Cs2WI6 (Fm-3m): theory against experiment

Lattice constant a: calculated: PBEsol 11.24 Å | measured: 11.424 Å (single crystal, 296 K, single-crystal X-ray diffraction)